Simulation summary

| Formula | Symmetry | System | observed | Functional | Result |
|---|---|---|---|---|---|
| Ag2AlGaO4 | P-6m2, #187 | (2+2) SL | - | MACE-MPA-0 (machine-learned potential) | compression modulus 148 GPa |
| Cu2Al3 | P-3m1, #164 | - | - | HSE06 hybrid DFT | formation energy per atom -0.17 eV atom⁻¹ |
| AlAg | P-6m2, #187 | (3+3) SL | AlAg (R-3m): volume = 17.18 Å³/atom (diffraction) | DFT (PBEsol) | cell volume per atom 16.4 A^3/atom |
| FeNiGe2 | P6/mmm, #191 | (1+1) SL | - | PET-OMat-S (machine-learned potential) | formation energy per atom -0.18 eV atom⁻¹ |
| Ag4Au2InSn | P3m1, #156 | (1+1) SL | - | DFT (PBEsol) | cell volume per atom 18.5 A^3/atom |
| B2AsP | P-4m2, #115 | (3+3) SL | - | GFN1-xTB (tight binding) | electron effective mass 0.37 m0 |
| ordered Rb0.5K0.5O | Aem2, #39 | (1+1) SL | - | rSCAN | energy at which optical absorption first reaches 10 per micrometre 3.640 eV; spectral reflectance at 589 nm 6.595 %; index of refraction at 589 nm 1.691; extinction coefficient k at 589 nm 0.000; index of refraction at 193 nm 1.843; extinction coefficient k at 193 nm 0.246 |
| NbMo2Co3 | P-6m2, #187 | - | - | MACE-MPA-0 (machine-learned potential) | compression modulus 209 GPa |